Within r2SCAN+rVV10, tetragonal Na2BaPbS4 in I-42m, #121 is found to have a mean atomic volume of 26.7 Å³/atom.

Within GGA-PBEsol, Os3IrB4 in Fmm2 is found to have a mean atomic volume of 10.3 Å³/atom.

HoPdCu4 in F-43m was studied in r²SCAN, where its mean atomic volume equals 14.2 Å³/atom.

hexagonal Ca2Y3Pb3 in P63/mcm, #193 was studied in GGA-PBE, where its mean atomic volume equals 30.6 Å³/atom.

LaGdBr6 in R3 was studied in r2SCAN+rVV10, where its mean atomic volume equals 37.2 Å³/atom.

Pb3ErRhO6 in R-3c was studied in r²SCAN, where its mean atomic volume equals 14.7 Å³/atom.

hexagonal AcNi2 in P6/mmm, #191 was studied in GGA-PBE, where its mean atomic volume equals 20.9 Å³/atom.

Within r2SCAN+rVV10, GaAlWO6 in P42nm is found to have a mean atomic volume of 9.9 Å³/atom.

tetragonal Pt2AuGa in P4/mmm, #123 was studied in r²SCAN, where its mean atomic volume equals 15.5 Å³/atom.

tetragonal Ta2RuPtSn2 in P-4m2, #115 was studied in r²SCAN, where its mean atomic volume equals 19.9 Å³/atom.

cubic AcPd2Pb in Fm-3m, #225 was studied in r2SCAN+rVV10, where its mean atomic volume equals 23.2 Å³/atom.

orthorhombic Cs2Sn2O3 in Pmmn, #59 was studied in r2SCAN+rVV10, where its mean atomic volume equals 25.4 Å³/atom. Measurements on Cs2Sn2O3 (Pnma) find a volume of 26.63 Å³/atom (diffraction).

Within r²SCAN, monoclinic Cs2Ag2SnS4 in P2/c, #13 is found to have a mean atomic volume of 30.9 Å³/atom.

Within r²SCAN, CsMnO4 in F-43m is found to have a mean atomic volume of 20.7 Å³/atom. Experimentally, CsMnO4 (Pnma) has a volume of 19.32 Å³/atom (diffraction).

Within r²SCAN, MgZn2-type Mo2Ni3Si is found to have a mean atomic volume of 12.0 Å³/atom.

Within vdW-DF3-opt2, TbGaI in P-3m1 is found to have a mean atomic volume of 28.4 Å³/atom.

trigonal KHgSnF7 in P-31c, #163 was studied in r²SCAN, where its mean atomic volume equals 15.2 Å³/atom.

Within r²SCAN, rhombohedral BePtF6 in R-3, #148 is found to have a mean atomic volume of 10.2 Å³/atom.

Within r²SCAN, tetragonal Ag2ZnI4 in I-4, #82 is found to have a mean atomic volume of 35.9 Å³/atom.

cubic K2LiYH6 in Fm-3m, #225 was studied in r²SCAN, where its mean atomic volume equals 15.6 Å³/atom.

Within r²SCAN, rhombohedral TlCuIn2Se4 in R3m, #160 is found to have a mean atomic volume of 25.1 Å³/atom.

hexagonal TmPtAs in P63/mmc, #194 was studied in r²SCAN, where its mean atomic volume equals 19.4 Å³/atom.

Within r²SCAN, hexagonal LaAlSi in P-6m2, #187 is found to have a mean atomic volume of 23.1 Å³/atom.

orthorhombic KAcRh4As4 in Cmmm, #65 was studied in r2SCAN+rVV10, where its mean atomic volume equals 20.1 Å³/atom.